First-principles data

Ti2CoAl (11-20) in R3m, t_film = 8.5 Å | DFT (LDA) | electronic DOS in a window of about ±0.2 eV centered on the Fermi energy: 1.167 states/eV per atom | degree of spin polarisation around E_F: -0.03 % | maximum spin magnetic moment on a single atom: 0.076 μB
Sc3GaO in Pm-3m, neutral vacant O site, vs. pure elements, 40 atoms/cell | DFT-HSE06 (remark: doubtful: it includes the strain energy of another functional's geometry) | formation enthalpy: 6.60 eV
Mn3RuIn4Sn4 in P4 | MACE-MPA-0 (machine-learned potential) | cell volume per atom: 20.5 Å³/atom
Mo3VSe7Te in P3m1, Sb atom occupying a Se lattice site (site 7 of 7), 3.57% Sb doping | rVV10 | electronic DOS in a window of about ±0.4 eV centered on the Fermi energy: 0.345 states/eV per atom | degree of spin polarisation around E_F: -12.55 % | total spin magnetic moment of the cell: 3.557 μB | maximum spin magnetic moment on a single atom: 0.924 μB
Mn3Fe4 in R3, Al atom occupying a Fe lattice site (site 2 of 2), 1 in every 20 substituted | DFT-r2SCAN (remark: doubtful: the cells may be in different spin or electronic states, so their differences needn't come from the stated change) | ΔE_sub: -5.95 eV
KRuS3 in R-3m | DFT-PBEsol | Voigt–Reuss–Hill shear modulus: 14.56 GPa | Young's modulus (Voigt–Reuss–Hill average): 37.93 GPa | C11: 98.62 GPa | C12: 53.07 GPa | C13: 12.30 GPa | C33: 24.11 GPa
Mg4Bi3 in I-43d, neutral vacant Mg site, 28-atom simulation cell | r2SCAN+SOC | electronic DOS in a window of about ±0.4 eV centered on the Fermi energy: 0.445 states/eV per atom
Ir2PdSi2 in P4/mbm, neutral Ir vacancy, 40-atom cell | DFT-r2SCAN | average outward movement of the atoms coordinating the defect site: -0.051 Å | maximum change in position of a host atom: 0.125 Å
USeTe in Pnma, (110) surface, 7.3 Å film | DFT (LDA) | magnetization M: 0.67 μB/atom
WAs2 in C2/m, Te substituting for As (6-fold site), 1 in 24 | OFR2 | electronic DOS in a window of about ±0.4 eV centered on the Fermi energy: 0.426 states/eV per atom
hexagonal Mg3BN3, Fe atom occupying a B lattice site, 1 in every 8 substituted | DFT-r2SCAN | total spin magnetic moment of the cell: 1 μB | maximum spin magnetic moment on a single atom: 0.135 μB
NbRhCoGa in F-43m, (110) surface, 6.4 Å film | DFT-r2SCAN | computed band gap: 0.00 eV
Ba5Bi2O2 in P4/mmm, neutral vacant O site, 36-atom simulation cell | DFT-PBEsol (remark: doubtful: the moment doesn't fit the electron count, so bands are partly filled on this k-mesh) | total spin magnetic moment of the cell: 1.216 μB | maximum spin magnetic moment on a single atom: 0.030 μB
stannite Cu2ZnGeS4 in I-42m, Cd atom occupying a Ge lattice site, 1 in every 4 substituted | DFT-r2SCAN (remark: doubtful: the moment doesn't fit the electron count, so bands are partly filled on this k-mesh) | total spin magnetic moment of the cell: 0.593 μB | maximum spin magnetic moment on a single atom: 0.043 μB
TiNbGaAl in Pmmm, Zn substituting for Al, 1 in 8 | DFT-PBEsol | electronic DOS in a window of about ±0.4 eV centered on the Fermi energy: 0.567 states/eV per atom
Co3NiPt4 in P1 | DFT-r2SCAN | formation energy from the elements: -0.11 eV per atom
WPt5 in Cmmm | PET-OMat-S (machine-learned potential) | Voigt–Reuss–Hill shear modulus: 83.43 GPa | Young's modulus (Voigt–Reuss–Hill average): 225.2 GPa | Voigt-Reuss-Hill Poisson ratio ν_VRH: 0.350 | polycrystalline longitudinal sound velocity: 4.196 km/s | speed of sound (shear waves, polycrystal): 2.016 km/s | Debye temperature Θ_D from the average sound velocity: 269.9 K
Sn4GeS4Se in Cm, Sb substituting for Sn (site 1 of 4), 1 in 12 | DFT-PBEsol | computed occupied-unoccupied gap: 0.000 eV
FeAl in Imma, (010) surface, 8.0 Å film | DFT-HSE06 | computed band gap: 0.00 eV; vs experimental value: bulk FeAl (Pm-3m): band gap = 0 eV (metallic, no gap)
CuAsO2 in P-1, 2D form, 1 ML | HSE06+D3(BJ) | CBM depth below vacuum: 2.14 eV
Fe2Ir5Ni2, (001)-oriented film, thickness ≈ 11 Å, indices referred to the ordered cell, Ru substituted for the outermost Fe | rev-vdW-DF2 | magnetization M: 0.21 μB/atom
BaPdSi3 in I4mm | DFT-PBEsol | formation energy from the elements: -0.59 eV per atom
GeSi8C in Imm2, As atom occupying a Si lattice site (site 5 of 8), 1 in every 40 substituted | DFT-r2SCAN | lattice parameter along the a axis: 3.717 Å | unit-cell parameter b: 3.704 Å | c: 26.35 Å | mean distance between the dopant and its 4 nearest neighbours: 2.379 Å | per-atom volume change ΔV/V_0: 0.077 %
SrHgO2, (11-20) film, about 12 Å thick, with Cd for the outermost Hg | HSEsol | ionisation energy: 5.37 eV